Simulation summary

With r2SCAN meta-GGA, we obtain for Mo3W2Ru [P4/mmm] (on the lattice of Ta3W2Ru) a mean nearest-neighbour (NN) spacing of 2.758 Å and a mean bond length between the Mo site and its 8 nearest neighbours of 2.776 Å.
Calculations on OTi₆ [P-31m] (+2% uniaxial strain along [11-20], other dimensions held) with r2SCAN meta-GGA yield a mean nearest-neighbour (NN) spacing of 2.096 Å, a shortest Ti nearest-neighbour distance of 2.089 Å and a longest Ti–neighbour distance in the first coordination sphere of 2.114 Å.
Calculations on CdS₃TeZn₃ [P3m1] (+1.5% uniaxial strain along [1-100], other dimensions held) with optB88-vdW (remark: doubtful: the gap is so narrow that the bands may be crossed or inverted) yield a calculated direct gap Eg,dir of 0.097 eV.
Measurements on TaB (Cmcm) find a = 3.276, b = 8.669, c = 3.157 Å (diffraction, on the paper's own axes). Measurements on unstrained TaB (orthorhombic, Cmcm) find a density of 14.29 g/cm³ (theoretical density). Calculations on TaB [Cmcm] (+0.75% uniaxial strain along [001]) with r2SCAN meta-GGA yield a lattice parameter along the a axis of 3.270 Å, a unit-cell parameter b of 8.676 Å, a c-axis lattice parameter of 3.179 Å, a ρ_calc of 14.12 g/cm^3, a mean nearest-neighbour (NN) spacing of 2.150 Å and a shortest Ta nearest-neighbour distance of 2.397 Å.
With DFT (PBEsol), we obtain for CdHg₄STe₄ [Imm2] (on the lattice of MgHg4STe4) a frequency of the lowest Γ-point optical mode (negative values denote imaginary frequencies) of 12.25 1/cm.
Calculations on Al₄CuPt [R-3m] with optB86b-vdW yield a density of states within about 0.2 eV of the Fermi energy of 0.348 states/eV per atom.
Calculations on Ge₂Si₂TaV [Amm2] with HSE06 hybrid DFT yield a calculated band gap Eg of 0.00 eV.
With HSE06 hybrid DFT, we obtain for AsHfIr [F-43m] (on the lattice of TiIrAs) a calculated direct gap Eg,dir of 1.092 eV.
With PET-OMAD-S (machine-learned potential), we obtain for RbAuI2 [P63/mmc] an isotropic shear modulus μ (Hill approximation) of 2.67 GPa, an isotropic Young's modulus in the Voigt–Reuss–Hill (VRH) scheme of 7.37 GPa, a C11 of 12.20 GPa, a C12 of 9.16 GPa, a C13 of 8.57 GPa and a C33 of 18.75 GPa.
Calculations on AlGa3S2Se4 [Cm] with r2SCAN meta-GGA yield a V/N of 27.6 A^3/atom.
Calculations on AlBGa₃P₅ [R3m] (-0.75% uniaxial strain along [11-20]) with r2SCANh yield a V/N of 18.5 A^3/atom.
Calculations on CsRbAu2O4 [Amm2] with r2SCAN meta-GGA (remark: without LO-TO splitting) yield a highest optical phonon frequency at Γ of 604 1/cm.
With SCAN, we obtain for Br₂H₅N [Imm2] a calculated direct gap Eg,dir of 5.060 eV.
Calculations on C₄NbV₄ [I4/m] with PET-OMat-S (machine-learned potential) yield a heat of formation of -0.54 eV atom⁻¹.
With r2SCAN meta-GGA, we obtain for Rb2TeSOF4 [Cm] a largest normal-mode wavenumber at the simulation cell's Brillouin-zone center of 811.9 1/cm and a formation energy referenced to the C2/m phases of Rb₂TeO₂F₄ and Rb₂TeS₂F₄ of 15.15 meV/atom.
Calculations on GeSSe₂Sn₂ [Cm] with r2SCAN meta-GGA (remark: doubtful: it relaxed to a cell whose proportions differ from the given one's by over 8%) yield a direction-averaged hole mass mh (harmonic mean) of 0.200 m0, an isotropic shear modulus μ (Hill approximation) of 14.44 GPa, an isotropic Young's modulus in the Voigt–Reuss–Hill (VRH) scheme of 36.32 GPa, a largest normal-mode wavenumber at the simulation cell's Brillouin-zone center of 251.5 1/cm, a formation energy referenced to the P3m1 phases of Sn₂GeSe₃ and Sn₂GeS₃ of 0.684 meV/atom and a Poisson's ratio (Voigt–Reuss–Hill average) of 0.258.